Simulation summary

(10-11) Ga2Pt3K surface (space group P6/mmm)
functional: r2SCAN
surface energy: 1.16 J/m²

Hf2BaN3 (space group P-3m1)
functional: PBEsol
formation energy: -1.58 eV per atom

tin monoxide (space group P63mc)
functional: HSE06
calculated least direct gap: 2.27 eV
measured: SnO (P4/nmm): smallest direct gap = 2.27 eV

TaBN (space group P-3m1)
functional: r²SCAN+D4
exfoliation energy: 22.9 meV/Å²
exfoliation energy without the dispersion term: 5.7 meV/Å²

Sm2Pr3Ge3 (space group P63/mcm)
functional: r2SCAN
remark: 4f moments left out; the magnetic order is undecided
magnetic moment: 0.10 μB per atom

Zn2MgCl6 (space group Pmmn)
functional: r²SCAN+rVV10
density: 2.79 g/cm³
energy above competing phases: 45 meV/atom
cohesive energy: 3.10 eV/atom

Ti2CuAu (space group P4/nmm)
functional: r2SCAN
magnetic moment: 0.00 μB per atom

ScMg2CaSrLiN4 (space group P21/m)
functional: r2SCAN
bulk modulus: 99 GPa

ThCo (space group R-3m)
functional: r²SCAN+rVV10
volume: 22.5 Å³ per atom
measured: ThCo (Cmcm): volume = 21.16 Å³/atom (diffraction)

antifluorite dipotassium oxide
functional: r2SCAN
bulk modulus: 32 GPa

Zn3Si5C2N6 (space group I-43m)
functional: r2SCAN
magnetic moment: 0.00 μB per atom

Sr2LiTeF3 (space group P4/nmm)
functional: r2SCAN
shear modulus: 31.3 GPa
Young's modulus: 78.3 GPa

Zr4GeTa2O14 (space group C2/c)
functional: r2SCAN
magnetic moment: 0.00 μB per atom

AgLiKSbS4 (space group P-421m)
functional: r²SCAN+rVV10
density: 3.49 g/cm³
energy above competing phases: 4 meV/atom
cohesive energy: 3.36 eV/atom

Ca2ZnAl (space group Pmc21), (011) surface
functional: r2SCAN
remark: on the second side of (011), N next to Ca, H to Al and Ca
barrier to splitting adsorbed NH3 in r2SCAN: 0.73 eV
transition-state energy for splitting NH3 in r2SCAN: -0.14 eV
energy of NH3's fragments side by side in r2SCAN: -1.83 eV

(111) Al3LiNa6Ge2O12 surface (space group P1)
functional: r2SCAN
surface energy: 1.11 J/m²

VCa3O4 (space group I4/mmm)
functional: r²SCAN+U
magnetic moment: 0.00 μB per atom

(100) Sn6TiO8 surface (space group I-4)
functional: r²SCAN+rVV10
surface energy: 0.51 J/m²

Sr3Ru4O12 (space group I4/mmm)
functional: r2SCAN
largest atomic moment: 1.32 μB
magnetisation: 0.50 T
size of the spin polarisation at Fermi level: 86 %
lead of parallel spins over the best other order: 7 meV per magnetic atom

otavite (cadmium carbonate)
functional: r2SCAN
bulk modulus: 106 GPa
measured: bulk modulus = 98 GPa (powder, 295 K, X-ray P-V data to 7.3 GPa)

Sc6PtNaI12 (space group R-3)
functional: r²SCAN+rVV10
volume: 33.2 Å³ per atom

aluminium fluoride (space group P21/m)
functional: r2SCAN
shear modulus: 48 GPa
Young's modulus: 104 GPa

full-Heusler VRu2Si
functional: r2SCAN
shear modulus: 149 GPa
Young's modulus: 378 GPa

AgBa8Li3Na4Te8F8 (space group P-42m)
functional: r2SCAN
electronic permittivity by r2SCAN: 4.43